First-principles data

With r2SCAN, we obtain for Pb2Mg2SSe3 (P4mm) (at 3 GPa) a volume of 23.5 Å³ per atom.
Calculations on hexagonal CaIn$_2$ (P6$_3$/mmc, no. 194) (under biaxial strain of +1.5% in the (11$\bar{2}$0) plane) with r2SCAN yield a volume of 27.7 Å³ per atom.
Calculations on tetragonal Sr$_4$Au$_3$Sb (I4/mmm, no. 139) with HSE06 yield a volume of 29.7 Å³ per atom.
With HSE06, we obtain for chalcopyrite CuGaSe2 (I-42d) (+0.8% biaxial strain in the (110) plane) a volume of 22.4 Å³ per atom. In the lab, unstrained CuGaSe2 (I-42d) shows a volume of 21.76 Å³/atom (293 K, diffraction).